DFT results

ReB2-type ruthenium diboride (P6_3/mmc), under uniaxial strain of -1% in the [0001] direction
functional: PET-OMAD-S (machine-learned potential)
cell volume per atom: 8.7 Å³/atom
observed: unstrained RuB2 (Pmmn): volume = 8.97 Å³/atom (diffraction)

Sn5C3Si2 (Cm)
functional: HSE06
average DOS within approximately ±0.2 eV of the Fermi level: 0.085 states/eV per atom

Zr4PdAg (Cmmm)
functional: PBEsol
lowest zone-centre optic mode frequency (negative when imaginary): 34.82 1/cm

manganese ditelluride (MnTe2) (P-3m1)
functional: HSE06
average DOS within approximately ±0.2 eV of the Fermi level: 0.334 states/eV per atom
DOS spin polarization near E_F: 68.10 %
maximum local spin moment: 4.069 μ_B
observed: MnTe2 (cubic, Pa-3): ordered moment = 5 μB (for Mn, 4.2 K)

Ga2NAs (P-4m2)
functional: PET-OMat-S (machine-learned potential)
cell volume per atom: 17.0 Å³/atom

beryllium telluride (BeTe) (Cmc2_1)
functional: HSE06
calculated energy band gap: 2.92 eV
observed: BeTe (zinc blende, F-43m): band gap = 2.8 eV (300 K, indirect, optical reflection)

TiCoSi (P-62m)
functional: LDA
calculated energy band gap: 0.00 eV

CoAlSi (P21/m), at 9 GPa
functional: r2SCAN
a: 4.482 Å
cell length b: 3.780 Å
unit-cell parameter c: 4.755 Å
ρ: 4.966 g cm⁻³
mean nearest-neighbor separation: 2.269 Å
shortest bond length from Si to its first coordination sphere: 2.221 Å

LiTiPtAl (F-43m)
functional: LMBJ
effective mass of electrons: 0.67 m0

Mg3GaN3 (P4/mmm)
functional: PBEsol
average DOS within approximately ±0.2 eV of the Fermi level: 0.304 states/eV per atom
shear modulus (VRH average): 50.67 GPa
E_VRH: 130.9 GPa
elastic stiffness constant C11: 191.8 GPa
elastic stiffness constant C12: 63.58 GPa
elastic stiffness constant C13: 45.77 GPa

Sr2Ni2Si5Ge (Amm2)
functional: LDA
average DOS within approximately ±0.4 eV of the Fermi level: 0.315 states/eV per atom

Sr2MnZnO2S2 (Cm)
functional: PBEsol
cell volume per atom: 18.7 Å³/atom

Ga4N3As (P3m1), (10-10)-plane biaxial strain: +3%, cell clamped out of plane
functional: PBEsol
room-temperature resistivity: 39.5 micro-ohm cm

CuAu2BiIn (P3m1)
functional: SevenNet-0 (machine-learned potential)
elastic stiffness constant C11: 69.99 GPa
elastic stiffness constant C12: 94.56 GPa
elastic stiffness constant C13: 63.58 GPa
elastic stiffness constant C33: 65.65 GPa
elastic stiffness constant C44: -11.44 GPa

ZrPdTe4 (P-3m1)
functional: PBEsol
cell volume per atom: 26.5 Å³/atom

MnAlF5 (Immm), +2.4% biaxial strain in the (100) plane, other dimensions held
functional: DD-r2SCANH
maximum local spin moment: 4.523 μ_B
observed: unstrained MnAlF5 (phase not stated): ordered moment = 4.05 μB (for Mn, 1.2 K)

CuHf3N4 (Pm-3m)
functional: LDA
cell volume per atom: 10.8 Å³/atom

ordered Ca2NCl0.5I0.5 (R-3m)
functional: HSE06
cell volume per atom: 20.9 Å³/atom

FeCo2PdN (P4/mmm), sheared by +2.25% between the [110] and [001] axes
functional: OFR2
average DOS within approximately ±0.2 eV of the Fermi level: 0.657 states/eV per atom
DOS spin polarization near E_F: -60.08 %
maximum local spin moment: 2.781 μ_B
elastic strain energy: 1.445 meV atom⁻¹
shear stress τ: 1.785 GPa

Hf2WIn (P4/mmm)
functional: SCAN+rVV10
average DOS within approximately ±0.2 eV of the Fermi level: 0.473 states/eV per atom
mean Fermi speed: 4.841 10⁵ m/s

LaAgNiZn (R3m)
functional: WC
average DOS within approximately ±0.2 eV of the Fermi level: 0.642 states/eV per atom
mean Fermi speed: 4.327 10⁵ m/s

NbCoGe (P6_3mc)
functional: SOGGA11
average DOS within approximately ±0.2 eV of the Fermi level: 0.227 states/eV per atom

tantalum phosphide (TaP) (I4_1md), (001)-plane biaxial strain: +1.6%, cell clamped out of plane
functional: r2SCAN
elastic strain energy: 13.00 meV atom⁻¹
⟨σ_∥⟩ (tension positive): 7.995 GPa

Sr2PBr (I4_1/amd)
functional: LDA
hole conductivity effective mass (directional harmonic mean): 0.515 m0
shear modulus (VRH average): 24.89 GPa
E_VRH: 61.60 GPa
elastic stiffness constant C11: 109.4 GPa
elastic stiffness constant C12: 14.17 GPa
elastic stiffness constant C13: 13.95 GPa